DFT results

1. monoclinic AlBNP in C2/m, using the GaBNP cell parameters: DFT-HSE06 theoretical smallest direct gap 2.817 eV, hole mass (harmonic mean over directions) 0.545 m_e
2. triclinic C10H12N2O8Te2 in P-1: MGGAC theoretical smallest direct gap 3.298 eV
3. trigonal PbCdSnTe3 in P3m1, under biaxial strain of +3.6% in the (0001) plane: rSCAN theoretical smallest direct gap 0.694 eV
4. triclinic C14H14N4O4 in P-1, under biaxial strain of -1.5% in the (001) plane: HSE06+D3(BJ) theoretical smallest direct gap 3.221 eV
5. orthorhombic InGaSSe in Pmn21, under biaxial strain of +1% in the (001) plane: HSE06@PBE theoretical smallest direct gap 2.254 eV
6. wurtzite zinc telluride in P63mc, under biaxial strain of +1.5% in the (11-20) plane: HSEsol theoretical smallest direct gap 1.854 eV [observed: ZnTe (P63mc): band gap 2.3 eV (nanostructure, micro-photoluminescence of single nanowires at room temperature)]
7. orthorhombic ScIn2Ga2N5 in Immm: WC theoretical smallest direct gap 0.968 eV
8. orthorhombic Ba2PbBi2 in Ibam: DFT-HSE06 theoretical smallest direct gap 0.333 eV
9. HfZrSiO6 in P3m1, on the lattice of HfZrTiO6: DFT-PBEsol theoretical smallest direct gap 2.410 eV
10. monoclinic C6Cl2N2S4 in P21/c, P = 6 GPa: HSE06+D3(BJ) theoretical smallest direct gap 1.160 eV
11. rhombohedral Al5PSb4 in R3m, under biaxial strain of +1% in the (0001) plane: HSE12 theoretical smallest direct gap 1.120 eV
12. tetragonal Li2CaGeSe4 in I-42m, using the Li2PbGeSe4 cell parameters: DFT-PBEsol theoretical smallest direct gap 1.062 eV
13. ZnSnCl6 in R-3, -1.5% biaxial strain in the (0001) plane: DSH theoretical smallest direct gap 4.171 eV
14. triclinic SeS (selenium monosulfide) in P1: HSE06+D3 theoretical smallest direct gap 3.062 eV
15. rhombohedral InGa4PAs4 in R3m, P = 4 GPa: DFT-HSE06 theoretical smallest direct gap 1.225 eV
16. InAl3AsPSb2 in I212121, on the lattice of InGa3AsPSb2: GW (G0W0 from r²SCAN) theoretical smallest direct gap 1.868 eV
17. orthorhombic BaScCuTe2Se in Cmc21: DFT-HSE06 theoretical smallest direct gap 1.235 eV
18. trigonal InGa7Se5S3 in P3m1, under biaxial strain of -4.5% in the (0001) plane: r²SCAN+D3(BJ) theoretical smallest direct gap 2.515 eV
19. cubic BaHfPb2O6 in F-43m: DD-RSH-CAM theoretical smallest direct gap 4.923 eV, median energy of the optical transitions 9.429 eV
20. γ-TeO2 in P212121: DSH+SOC theoretical smallest direct gap 5.430 eV, median energy of the optical transitions 8.888 eV [observed: TeO2 (alpha-TeO2 (paratellurite), P41212): smallest direct gap 3.79 eV (powder, diffuse reflectance spectroscopy)]
21. rhombohedral CaSbTe3 in R-3: PBE0-1/3 theoretical smallest direct gap 2.763 eV
22. KAlSnPbO6 in R3: HSE12s theoretical smallest direct gap 2.067 eV
23. tetragonal PbSiP2 in I-42d: LAK theoretical smallest direct gap 0.764 eV
24. monoclinic C13H10N4Te5 in C2, under biaxial strain of +1.5% in the (010) plane: HSE06+D3 theoretical smallest direct gap 2.087 eV